- RbLiS [P-6m2]: SCAN+rVV10 cell volume per atom 24.5 Å3/atom; vs measured: RbLiS (P4/nmm): volume 23.67 Å³/atom (diffraction)
- orthorhombic WP2: PET-OMAD-S (machine-learned potential) cell volume per atom 14.5 Å3/atom; vs measured: volume 14.64 Å³/atom (diffraction)
- HfSn3O8 [P2/m]: GAM formation energy per atom -1.92 eV atom⁻¹
- TiNb2Mo3 [Cmm2]: DFT (PBEsol) (remark: without LO-TO splitting) ω_max(Γ) 255 cm-1
- gamma-MoC [P-6m2], +1% (0001) biaxial strain: r2SCAN meta-GGA lowest optical phonon frequency at Γ (imaginary shown as negative) 506.4 cm-1
- ZrIr2In [I4/mmm]: r2SCAN meta-GGA bulk resistivity at room temperature 8.9 μΩ cm
- PdAgO2 [P2/m]: HSE06 hybrid DFT cell volume per atom 13.2 Å3/atom
- ordered PbSi0.25Ge0.75 [Pmm2]: SOGGA (remark: doubtful: it relaxed to a cell whose proportions differ from the given one's by over 8%) cell volume per atom 28.8 Å3/atom